DFT results

Sc2H3P3O9 [P6_3/m], +3.6% (0001) biaxial strain; GGA-PBE; volume: 15 Å³/atom [experiment: unstrained Sc2H3P3O9 (P63/m): volume = 13.52 Å³/atom (293 K, diffraction)]
GeSi2O6 [C222], 4 GPa; GGA-PBE; calculated smallest direct gap: 4.537 eV
nantokite (copper(I) chloride); GW (G0W0 from PBE); calculated smallest direct gap: 1.231 eV [experiment: band gap = 3.4 eV (4 K)]
Ru3Ge [Pm-3m]; r²SCAN (remark: doubtful: it includes the strain energy of another functional's geometry); formation energy: 0.3 eV/atom